First-principles data

At the SevenNet-0 (machine-learned potential) level, TaTiRu<sub>2</sub>Rh<sub>2</sub>Co<sub>2</sub> (space group Pmmm, no. 47) ((1,1) superlattice) shows an atomic volume of 13.7 Å³/atom.

At the GGA-PBEsol level, In<sub>2</sub>IBr (space group C2/m, no. 12) ((2,2) superlattice) shows an atomic volume of 32.5 Å³/atom.

According to Stillinger-Weber (force field), CdHgS<sub>2</sub> (space group P3m1, no. 156) ((2,2) superlattice) has an atomic volume of 25.0 Å³/atom.

According to GGA-PBE, Pt<sub>3</sub>Pb<sub>2</sub>TeS (space group R3m, no. 160) has an atomic volume of 23.8 Å³/atom.

According to CHGNet 0.3.0 (machine-learned potential), 4H-ZnSe (space group P63mc) has an atomic volume of 23.7 Å³/atom. In the lab, ZnSe (F-43m) shows a volume of 22.55 Å³/atom (diffraction).

At the GGA-PBEsol level, tetragonal BaO<sub>2</sub> shows an atomic volume of 16.3 Å³/atom. Experimentally, it has a volume of 16.33 Å³/atom (diffraction).

At the r²SCAN level, Cd4TeSSe2 (space group P3m1) (2 + 2 superlattice) shows an atomic volume of 29.5 Å³/atom.

According to GGA-PBEsol, AgAuTl<sub>2</sub>O<sub>4</sub> (space group P-6m2, no. 187) has an atomic volume of 16.2 Å³/atom.

According to GGA-PBE, TaTiCo<sub>4</sub>Al<sub>2</sub> (space group P4/mmm, no. 123) ((2,2) superlattice) has an atomic volume of 12.7 Å³/atom.

According to PET-OMAD-S (machine-learned potential), V<sub>4</sub>C<sub>2</sub>AsP (space group P-3m1, no. 164) ((2,2) superlattice) has an atomic volume of 11.2 Å³/atom.

At the GGA-PBEsol level, Co<sub>2</sub>Sb<sub>2</sub>PS (space group Pm, no. 6) shows an atomic volume of 16.2 Å³/atom.

At the PET-OMat-S (machine-learned potential) level, Sn<sub>4</sub>S<sub>2</sub>SeTe (space group Pm, no. 6) shows an atomic volume of 28.8 Å³/atom.

According to GGA-PBEsol, ScGaInN<sub>3</sub> (space group Pc, no. 7) ((2,2) superlattice) has an atomic volume of 13.6 Å³/atom.

According to MACE-MPA-0 (machine-learned potential), GaAlO<sub>3</sub> (space group Cm, no. 8) has an atomic volume of 10.3 Å³/atom.

According to r2SCAN+D3(BJ), HfTiSe<sub>2</sub>S<sub>2</sub> (space group P3m1, no. 156) has an atomic volume of 22.1 Å³/atom.

According to GGA-PBEsol, HfSiO4 (space group Cmmm) has an atomic volume of 10.1 Å³/atom. In experiments on HfSiO4 (I41/amd), the volume is 10.73 Å³/atom (diffraction).

According to r²SCAN, Mg<sub>3</sub>Zn<sub>3</sub>S<sub>2</sub>Se<sub>4</sub> (space group P-4m2, no. 115) ((1,1) superlattice) has an atomic volume of 23.3 Å³/atom.

At the GGA-PBEsol level, AlGaPAs (space group R3m, no. 160) ((1,1) superlattice) shows an atomic volume of 21.5 Å³/atom.

At the GGA-PBEsol level, InGaO<sub>3</sub> II shows an atomic volume of 11.6 Å³/atom. As measured, it has a volume of 11.42 Å³/atom (diffraction).

According to r²SCAN, MnP-type PdGe (space group Pnma, no. 62) has an atomic volume of 16.1 Å³/atom. In the lab, it shows a volume of 15.75 Å³/atom (diffraction).

According to PBE+D3(BJ), TaWSe<sub>2</sub>S<sub>2</sub> (space group P-6m2, no. 187) ((2,2) superlattice) has an atomic volume of 19.2 Å³/atom.

According to EAM (force field), AgAu (space group P4/mmm) (1 + 1 superlattice) has an atomic volume of 16.8 Å³/atom.

According to GGA-PBEsol, Hg<sub>2</sub>PbGeO<sub>6</sub> (space group R-3, no. 148) ((1,1) superlattice) has an atomic volume of 12.3 Å³/atom.

At the GGA-PBEsol level, SnMgSiGeN<sub>4</sub> (space group Cm, no. 8) ((1,1) superlattice) shows an atomic volume of 12.6 Å³/atom.

According to GGA-PBEsol, AlGaN<sub>2</sub> (space group P-6m2, no. 187) ((1,1) superlattice) has an atomic volume of 10.7 Å³/atom.

According to GGA-PBEsol, LaYCF (space group R3m) (1 + 1 superlattice) has an atomic volume of 17.2 Å³/atom.

At the GGA-PBEsol level, HfTiBC (space group Pc, no. 7) ((2,2) superlattice) shows an atomic volume of 10.9 Å³/atom.

At the PET-MAD-S 1.6 (machine-learned potential) level, GaAlP<sub>2</sub> (space group P-4m2, no. 115) shows an atomic volume of 20.4 Å³/atom.

At the r²SCAN level, Sr2N (space group R-3m) shows an atomic volume of 29.9 Å³/atom.

According to r2SCAN+D3(BJ), TiSeS (space group P-3m1) (4 + 4 superlattice) has an atomic volume of 20.4 Å³/atom.

According to PET-MAD-S 1.6 (machine-learned potential), AlInB<sub>2</sub>Sb<sub>4</sub> (space group P-4m2, no. 115) ((2,2) superlattice) has an atomic volume of 24.5 Å³/atom.

According to GFN1-xTB (tight binding), Pb<sub>3</sub>CdTe<sub>2</sub>Se<sub>2</sub> (space group Cm, no. 8) ((1,1) superlattice) has an atomic volume of 27.6 Å³/atom.